Within DFT (r2SCAN), LiSn3 in Pm-3m is found to have a cell volume per atom of 24.6 Å³/atom.

beta-Si₃N₄ in P6₃/m, hexagonal was studied in DFT (r2SCAN), where its cell volume per atom equals 10.4 Å³/atom. As measured, Si3N4 (P63/m) has a volume of 10.39 Å³/atom (150 K, diffraction).

K₂PtBr₆ in P2₁/c, monoclinic was studied in DFT-PBE, where its cell volume per atom equals 33.2 Å³/atom. In the lab, K2PtBr6 (Fm-3m) shows a volume of 30.80 Å³/atom (diffraction).

Within hybrid DFT (HSE06), Li₂CaBeN₂ in Pnnm, orthorhombic is found to have a calculated band gap of 2.92 eV.